InGa5P3As3 (P31m) was studied in PBE, where its unit cell dimension a equals 6.955 Å, its cell length c equals 6.620 Å, its volumetric mass density equals 4.678 g/cc, its average nearest-neighbor distance equals 2.437 Å and its shortest interatomic distance equals 2.403 Å. Within PBE, willemite-II Si3N4 (I-43d) is found to have a unit cell dimension a of 6.492 Å. Within PBEsol, AlBN2 (Cm) is found to have a unit cell dimension a of 5.652 Å, a unit-cell parameter b of 2.714 Å, a cell length c of 4.832 Å, a volumetric mass density of 3.035 g/cc, an average nearest-neighbor distance of 1.587 Å and an angle between the a and c axes of the conventional cell of 103.7 deg. Bi substituting for Te in ReTe2 (Pa-3) (6.25% Bi) was studied in PBEsol, where its unit cell dimension a equals 6.493 Å, its mean dopant-site bond length (CN = 4) equals 2.826 Å and its relative change in volume per atom equals 0.692 %. Within PBEsol, In2AlNSb2 (I-4m2) is found to have a unit cell dimension a of 4.135 Å, a cell length c of 17.83 Å, a volumetric mass density of 5.601 g/cc, an average nearest-neighbor distance of 2.453 Å and a shortest interatomic distance of 2.289 Å. HfZrGe2O8 (I-4) was studied in PBE, where its unit cell dimension a equals 4.905 Å and its cell length c equals 10.66 Å. Within PBEsol, substitutional Zr on the W site (site 4 of 4) in W3Mo (Cmmm) (4.17% Zr doping) is found to have a unit cell dimension a of 3.157 Å, a unit-cell parameter b of 4.468 Å, a cell length c of 17.85 Å, a mean dopant-site bond length (CN = 8) of 2.755 Å and a relative change in volume per atom of 0.673 %. Substitutional Co on the Si site (next to 1 Si and 3 Sn) in SiSn (P3m1) (substituted fraction x = 1/12) was studied in PBEsol, where its unit cell dimension a equals 4.113 Å, its cell length c equals 10.71 Å, its mean dopant-site bond length (CN = 4) equals 2.345 Å and its relative change in volume per atom equals -2.244 %. CoCuAl (F-43m) was studied in PBEsol, where its unit cell dimension a equals 5.459 Å. IrPdSi2 (Pmn21) was studied in PBEsol, where its unit cell dimension a equals 3.498 Å, its unit-cell parameter b equals 5.425 Å, its cell length c equals 6.035 Å, its volumetric mass density equals 10.29 g/cc, its average nearest-neighbor distance equals 2.396 Å and its shortest interatomic distance equals 2.383 Å. Within PBE, Ru substituting for Co in CoCuAl2 (P4/mmm) (25% Ru) is found to have a unit cell dimension a of 2.919 Å, a cell length c of 5.979 Å, a mean dopant-site bond length (CN = 8) of 2.536 Å and a relative change in volume per atom of 1.861 %. Within LDA, CaMg3O8 (R-3) is found to have a unit cell dimension a of 6.911 Å and a cell length c of 8.533 Å. Within PBEsol, Si substituting for Bi (4-fold site) in a sheet of Bi2OS2 (1 in 8) is found to have a unit cell dimension a of 3.963 Å, a thickness d from the bottommost to the topmost atom of 10.75 Å, a mean dopant-site bond length (CN = 4) of 1.723 Å and an areal strain based on area per atom of 2.438 %. Within r²SCAN, CdZnSe2 (Pmc21) is found to have a unit cell dimension a of 4.139 Å, a unit-cell parameter b of 7.259 Å, a cell length c of 6.835 Å, a volumetric mass density of 5.429 g/cc, an average nearest-neighbor distance of 2.505 Å and a shortest interatomic distance of 2.451 Å. Within PBE, substitutional Bi on the Co site in CoCl2 (I-42d) (substituted fraction x = 1/10) is found to have a unit cell dimension a of 5.812 Å, a cell length c of 10.30 Å, a mean dopant-site bond length (CN = 4) of 2.652 Å and a relative change in volume per atom of 4.347 %. Within PBEsol, La2AuCuSe4 (Pma2) is found to have a unit cell dimension a of 7.690 Å, a unit-cell parameter b of 7.589 Å, a cell length c of 6.396 Å, a volumetric mass density of 7.600 g/cc, an average nearest-neighbor distance of 2.599 Å and an Au–neighbour distance averaged over the 3 closest atoms of 2.547 Å. Within PBE, PdAu2 (I4/mmm) is found to have a unit cell dimension a of 2.950 Å, a cell length c of 11.86 Å, a volumetric mass density of 16.10 g/cc, an average nearest-neighbor distance of 2.840 Å and a shortest interatomic distance of 2.840 Å. Within PBEsol, Sn2Pb3Ge5 (R3m) is found to have a unit cell dimension a of 4.414 Å and a cell length c of 54.08 Å. Within PBEsol, Mg3ZnSn2O8 (R-3m) is found to have a unit cell dimension a of 6.093 Å and a cell length c of 14.84 Å. Within PBE, N substituting for O (site 2 of 4) in Lu2TaNbO8 (P2) (1 in 16) is found to have a unit cell dimension a of 5.060 Å, a unit-cell parameter b of 5.470 Å, a cell length c of 5.338 Å, an average distance from the dopant site to its nearest neighbor of 2.003 Å and a relative change in volume per atom of 0.038 %. Substitutional Si on the Al site (site 3 of 3) in InAlPSb (P1) (substituted fraction x = 1/6) was studied in PBE, where its unit cell dimension a equals 4.285 Å, its unit-cell parameter b equals 7.460 Å, its cell length c equals 11.28 Å, its mean dopant-site bond length (CN = 4) equals 2.463 Å and its relative change in volume per atom equals -0.047 %. Substitutional P on the C site (next to 3 Si and 1 Ti) in TiSiC2 (R3m) (12.5% P doping) was studied in r²SCAN, where its unit cell dimension a equals 3.255 Å, its cell length c equals 16.47 Å, its mean dopant-site bond length (CN = 4) equals 2.235 Å and its relative change in volume per atom equals 7.410 %. Within PBE+D3(BJ), HfZrS4 (C2/m) is found to have a unit cell dimension a of 13.07 Å, a unit-cell parameter b of 3.616 Å, a cell length c of 6.263 Å, a volumetric mass density of 5.087 g/cc, an average nearest-neighbor distance of 2.539 Å and an angle between the a and c axes of the conventional cell of 118.6 deg. Ag2CuSn (P21/m) was studied in PBEsol, where its unit cell dimension a equals 4.877 Å, its unit-cell parameter b equals 4.575 Å, its cell length c equals 6.017 Å, its volumetric mass density equals 9.845 g/cc, its average nearest-neighbor distance equals 2.742 Å and its angle between the a and c axes of the conventional cell equals 90.05 deg. Within r²SCAN, As substituting for Se (site 2 of 2) in Cd3S2Se (P3m1) (16.7% As) is found to have a unit cell dimension a of 4.203 Å, a cell length c of 20.82 Å, a mean dopant-site bond length (CN = 4) of 2.590 Å and a relative change in volume per atom of -0.129 %. Zr3Si (P42/n) was studied in r²SCAN, where its unit cell dimension a equals 11.03 Å, its cell length c equals 5.444 Å, its volumetric mass density equals 6.058 g/cc, its average nearest-neighbor distance equals 2.769 Å and its shortest interatomic distance equals 2.754 Å. In experiments on Zr3Si (P42/n), a = 11.01, c = 5.45 Å. Cd5HgS6 (Cm) was studied in PBEsol, where its unit cell dimension a equals 21.41 Å, its unit-cell parameter b equals 4.125 Å and its cell length c equals 7.137 Å. Within PBEsol, Sb substituting for Si (site 2 of 2) in MoSiC2 (P3m1) (1 in 8) is found to have a unit cell dimension a of 3.121 Å, a cell length c of 11.10 Å, a mean dopant-site bond length (CN = 4) of 2.090 Å and a relative change in volume per atom of 2.679 %. Within LDA, substitutional Bi on the Ge site in Li2SrGeS4 (I-42m) (doped at 1 in 4, biaxially strained by +0.8% in the (001) plane) is found to have a unit cell dimension a of 6.505 Å, a cell length c of 7.660 Å, a mean dopant-site bond length (CN = 4) of 2.531 Å and a relative change in volume per atom of 2.000 %. Within LDA, substitutional In on the Sn site in zeta′-Au5Sn (R32) (substituted fraction x = 1/4) is found to have a unit cell dimension a of 5.008 Å, a cell length c of 14.43 Å, a mean dopant-site bond length (CN = 12) of 2.902 Å and a relative change in volume per atom of -0.414 %. Within PBE+D3(BJ), W4As3Te2I3 (Pm) is found to have a unit cell dimension a of 6.026 Å, a unit-cell parameter b of 3.440 Å, a cell length c of 13.27 Å, a volumetric mass density of 9.641 g/cc, an average nearest-neighbor distance of 2.633 Å and an angle between the a and c axes of the conventional cell of 91.67 deg. Within PBEsol, substitutional Mn on the Cu site in Cu3Ni (Pm-3m) (16.7% Mn doping) is found to have a unit cell dimension a of 3.561 Å, a mean dopant-site bond length (CN = 12) of 2.518 Å and a relative change in volume per atom of 2.164 %.